[DFT (PBE)] bcc Fe (Im3̄m): mean atomic volume = 11.5 Å³/atom [measured: volume = 11.64 Å³/atom (10 K, diffraction)]
[rigid-ion Morse (force field)] Zn₂SiO₄-II, +1.2% uniaxial strain parallel to [001]: mean atomic volume = 11.3 Å³/atom [measured: unstrained Zn2SiO4 (R-3): volume = 12.52 Å³/atom (diffraction)]
[DFT (PBE)] In2TlScI6 (Fm-3m), at 8 GPa: mean atomic volume = 35.4 Å³/atom
[DFT-LDA] beta-Sb₂Te₃ (C2/m): mean atomic volume = 31.1 Å³/atom [measured: Sb2Te3 (R-3m): volume = 31.97 Å³/atom (302 K, diffraction)]
[PET-OMat-S (machine-learned potential)] tetragonal MnPd (P4/mmm) (remark: doubtful: it relaxed to a cell whose proportions differ from the given one's by over 8%): mean atomic volume = 15.2 Å³/atom [measured: volume = 14.84 Å³/atom (diffraction)]
[DFT (PBEsol)] rhombohedral ordered InP₀.₅As₀.₅ (R3m): mean atomic volume = 26.6 Å³/atom
[RPBE] TaSiC2 (R3m): mean atomic volume = 12.6 Å³/atom
[DFT (PBEsol)] InGa3P4 (R3m), -1.5% biaxial strain in the (0001) plane: mean atomic volume = 20.9 Å³/atom
[PET-OMAD-S (machine-learned potential)] Sr2ScTaO6 (P4/mmm): mean atomic volume = 13.1 Å³/atom
[DFT (PBE)] monoclinic ordered In₀.₅Ga₀.₅P₀.₂₅Sb₀.₂₅As₀.₅ (C2), +1% uniaxial strain parallel to [010]: mean atomic volume = 27.3 Å³/atom
[DFT (PBEsol)] hexagonal SnC (P6₃mc), (0001) in-plane biaxial strain of +1%: mean atomic volume = 16.1 Å³/atom
[CHGNet 0.3.0 (machine-learned potential)] rhombohedral NiCoO₃ (R3̄), (0001) in-plane biaxial strain of -3%: mean atomic volume = 9.2 Å³/atom